First-principles data

crystal  symmetry  functional  formation energy per atom [eV/atom]  expt.
mullite-type Fe$_{4}$Bi$_{2}$O$_{9}$  -  r2SCAN  -1.56  -
tetragonal iron monotelluride  -  revPBE  -0.10  -
triclinic YbNaP$_{2}$S$_{6}$  P$\bar{1}$  HSE06, corrected for spin-orbit coupling  -0.94  -
K3B6O10Br  R3m  r2SCAN+rVV10  -2.57  -
B2 CoHf  -  vdW-DF3-opt2  -0.41  formation enthalpy -0.4923 eV/atom (experimental value quoted from Guo and Kleppa)
CrB-type niobium monoboride  -  revTPSS  -0.88  -
merenskyite (palladium ditelluride)  -  revPBE  -0.30  formation enthalpy -75.75 kJ/mol (298.15 K, solution calorimetry)
EuIG garnet  -  revPBE+D3  -1.92  -
orthorhombic calcium zirconium trioxide  -  revTPSS  -3.34  formation enthalpy -1766.9 kJ/mol, or -3.6625 eV/atom (298 K)
cubic tin monotelluride  -  r2SCAN  -0.27  formation enthalpy -59.4 kJ/mol, or -0.308 eV/atom
C15 Ni$_{2}$Sc  -  HSE06  -0.42  formation enthalpy -129 kJ/mol (powder, direct synthesis calorimetry)
monoclinic V$_{2}$NaO$_{4}$  C2/c  revPBE  -2.12  -